First-principles data

AsBInSb in Pmm2, under an applied pressure of 4.5 GPa
functional: DFT-r2SCAN
volume: 21 Å³/atom

ordered Ba0.5Sr0.5RuO3 in Amm2
functional: SevenNet-l3i5 (machine-learned potential)
volume: 13 Å³/atom

SnSi6C7 in R3m, +2% biaxial strain in the (0001) plane
functional: PET-OMat-S (machine-learned potential)
volume: 12 Å³/atom

ordered Zr0.75Ti0.25O2 in Pmm2
functional: SevenNet-l3i5 (machine-learned potential)
volume: 11 Å³/atom

SrMg3 in P63/mmc
functional: DFT-PBE
volume: 30 Å³/atom

σ-Ni2O7P2, biaxially strained by -2% in the (001) plane
functional: PET-OMat-S (machine-learned potential)
remark: not the ground state
volume: 11 Å³/atom
lab value: unstrained Ni2O7P2 (P21/c): volume = 10.68 Å³/atom (diffraction)

Cd2Hg2S3Se in P3m1, +2% biaxial strain in the (10-10) plane
functional: PET-OMat-S (machine-learned potential)
volume: 28 Å³/atom

AuCuHg2Si2 in F222, under an applied pressure of 10 GPa
functional: DFT-PBEsol
volume: 16 Å³/atom